DFT results

ZrSc5N4 in P-3m1
functional: r2SCAN+rVV10
volume: 13.9 Å³ per atom

Al2S3 in R-3c
functional: DFT-r2SCAN
shear modulus: 60 GPa
Young's modulus: 151 GPa

BiSe in Cmcm
functional: r2SCAN+D4
volume: 27.7 Å³ per atom
experiment: BiSe (Fm-3m): volume 26.87 Å³/atom (diffraction)

WReON3H2 in Pm, (101) surface
functional: r2SCAN+rVV10
remark: may be polar
surface energy: 1.99 J/m²

WTi2Si6 in P6222
functional: DFT-r2SCAN
volume: 13.7 Å³ per atom

Zr2Sc6KN9 in P-3m1
functional: r2SCAN, with the LDA for the positron
positron lifetime in the perfect crystal: 167 ps

ScGeO3 in P-31m
functional: DFT-r2SCAN
bulk modulus: 121 GPa

Cd4CuZr5 in P4/n
functional: DFT-r2SCAN
formation energy: -0.10 eV per atom

Al7ZnCo8 in Pm-3m, (110) surface
functional: DFT-r2SCAN
surface energy: 2.32 J/m²

brannerite-type V2MgO6
functional: r2SCAN+U+rVV10
formation energy: -2.53 eV per atom
experiment: formation enthalpy -526.19 kcal/mol (298 K)

Os3VTi2 in P-3m1
functional: DFT-r2SCAN
calculated band gap: 0.00 eV

La11BaSb4Te8 in P4/mmm
functional: r2SCAN+rVV10
shear modulus: 29 GPa
Young's modulus: 75 GPa

MnMg4O4N in I4/mmm
functional: r2SCAN+rVV10
volume: 9.2 Å³ per atom

AuInGa2As2Te2 in P-4m2
functional: DFT-r2SCAN
bulk modulus: 57 GPa

RuMg2Si2 in C2/m, (001) surface
functional: DFT-r2SCAN
work function: 4.35 eV

MoN2H2 in R3m
functional: DFT-HSE06
calculated least direct gap: 2.44 eV

Na2Sr4O10 in P-1
functional: DFT-r2SCAN
density: 4.10 g/cm³
energy above competing phases: 17 meV/atom
cohesive energy: 4.21 eV/atom

Al8Th3La in Cmcm
functional: DFT-r2SCAN
magnetic moment: 0.00 μB per atom

CdMgPN3 in Pna21
functional: DFT-r2SCAN
volume: 11.8 Å³ per atom

YPaO4 in C2/m
functional: DFT-r2SCAN
static dielectric constant: 21.7

Rb2(NO2)Br in Pbca
functional: HSE06+D3
formation energy: -1.29 eV per atom

TaO5As in C2/c, Va_O⁰
functional: DFT-r2SCAN
change of the net moment by a vacancy: 0.00 μB

Bi2GeS4 in R-3m
functional: HSE06+D3
magnetic moment: 0.00 μB per atom

Ta2Ga9Ca8CsSi6TeO42 in P1
functional: r2SCANh
calculated band gap: 4.48 eV

CrTa11Ge24 in C222
functional: DFT-r2SCAN
shear modulus: 111 GPa
Young's modulus: 270 GPa

In2GaAlN4 in R3m
functional: r2SCAN+rVV10
volume: 13.1 Å³ per atom

Os3Nd2SrSi9 in Cm, (310) surface
functional: DFT-r2SCAN
surface energy: 1.45 J/m²

W4Y5LaSb2O24 in P2, (001) surface
functional: DFT-r2SCAN
remark: perhaps lowered by a distortion
surface energy: 0.88 J/m²

Ba4Fe6O16Se in I-43m
functional: r2SCAN+rVV10
formation energy: -2.09 eV per atom

MoLaB4 in Cmmm, (130) surface
functional: r2SCAN+rVV10
work function: 3.83 eV

Sr3As4 in Fdd2
functional: r2SCAN+rVV10
calculated least direct gap: 1.08 eV

Fe2OsAlGe2 in I4mm
functional: DFT-r2SCAN
volume: 14.3 Å³ per atom